Simulation summary

## RhCo4Ga5 (space group P4/mmm), -0.5% uniaxial strain along [001]
BEEF-vdW results
calculated band gap Eg: 0.00 eV

## C18H10Cl2O2S2 (space group P-1), -1.5% uniaxial strain along [100]
DD-PBE0 results
calculated band gap Eg: 2.90 eV
experiment: unstrained C18H10Cl2O2S2 (P-1): optical gap = 2.08 eV (295 K, optical spectroscopy)

## MgMnRhPt (space group F-43m)
RPA@PBEsol results
remark: doubtful: it includes the strain energy of another functional's geometry
formation energy: -0.57 eV atom⁻¹

## ordered Hf0.5Zr0.5Fe2 (space group F-43m), ε_[001] = +2%, uniaxial
r2SCAN+rVV10 results
density of states within about 0.2 eV of the Fermi energy: 0.532 states/eV per atom
degree of spin polarisation around EF: 3.10 %
largest local magnetic moment (spin contribution): 2.476 Bohr magnetons
local orbital moment on the most magnetic species: 0.048 Bohr magnetons
strain energy Es: 3.598 meV atom⁻¹
tension-positive uniaxial stress: 3.968 GPa

## LaIrSi2 (space group Cmcm)
r²SCAN results
density of states within about 0.2 eV of the Fermi energy: 0.491 states/eV per atom

## Ta6CrMo5 (space group Immm), +1.5% biaxial strain in the (010) plane
CHGNet 0.3.0 (machine-learned potential) results
atomic volume: 16.7 Å^3/atom

## In3PBi2 (space group P4/mmm)
RPA@r2SCAN results
formation energy: 0.12 eV atom⁻¹

## CsNpCuS3 (space group Cmcm), +3% [010] uniaxial strain, lateral dimensions fixed
CHGNet 0.3.0 (machine-learned potential) results
strain energy Es: 1.865 meV atom⁻¹
tension-positive uniaxial stress: 0.782 GPa

## TiNbAlC (space group P-3m1)
r²SCAN results
density of states within about 0.2 eV of the Fermi energy: 0.288 states/eV per atom

## In3Y4Fe2 (space group P2/m)
PBEsol results
wavenumber of the lowest-lying optical phonon at the Brillouin zone centre (negative if imaginary): 76.27 cm^-1

## Be2GeSiAs4 (space group I-4)
PET-OMat-S (machine-learned potential) results
isotropic shear modulus μ (Hill approximation): 52.50 GPa
Hill Young's modulus EH: 126.6 GPa
single-crystal elastic constant C11: 121.5 GPa
single-crystal elastic constant C12: 46.99 GPa
single-crystal elastic constant C13: 45.89 GPa
single-crystal elastic constant C33: 125.2 GPa

## Pd3Ni3Ag2AuSn6 (space group R3)
HSEsol results
density of states within about 0.4 eV of the Fermi energy: 0.264 states/eV per atom

## PbCdS2 (space group P4/mmm)
BEEF-vdW results
formation energy: -0.54 eV atom⁻¹

## Ba2PdNiSb2 (space group P-6m2), (0001)-plane biaxial strain: -1.2%
MACE-MPA-0 (machine-learned potential) results
strain energy Es: 3.657 meV atom⁻¹
direction-averaged in-plane stress σip (positive for tension): -1.689 GPa

## Ga4N2AsSb (space group Pmm2)
PBEsol results
formation energy: -0.03 eV atom⁻¹

## BaAl2ZrO6 (space group P21/c)
rigid-ion Morse (force field) results
bulk modulus B: 145 GPa

## Ti2N2S (space group Cmc21), +2% uniaxial strain along [001]
r²SCAN results
static dielectric constant: 13.9

## ordered MgW0.5Mo0.5 (space group P4mm)
BEEF-vdW results
atomic volume: 18.5 Å^3/atom

## SrCF (space group C2/m), -4.5% (001) biaxial strain, out-of-plane dimension fixed
GLLB-SC results
electron effective mass m*: 0.91 m_0

## Cu4RuAl5 (space group P4/mmm)
PBEsol results
atomic volume: 13.0 Å^3/atom

## Ga4Si2TeSe (space group I-4)
PET-MAD-S 1.6 (machine-learned potential) results
atomic volume: 24.4 Å^3/atom

## C4H10N2O4 (space group P212121)
HSE06+D3(BJ) results
wavenumber of the lowest-lying optical phonon at the Brillouin zone centre (negative if imaginary): 55.73 cm^-1

## Hf2Nb2WC5 (space group R3m)
MACE-MPA-0 (machine-learned potential) results
wavenumber of the lowest-lying optical phonon at the Brillouin zone centre (negative if imaginary): 59.60 cm^-1

## Co2CuAl4 (space group C2/m)
r2SCAN+rVV10 results
remark: doubtful: it includes the strain energy of another functional's geometry
formation energy: -0.11 eV atom⁻¹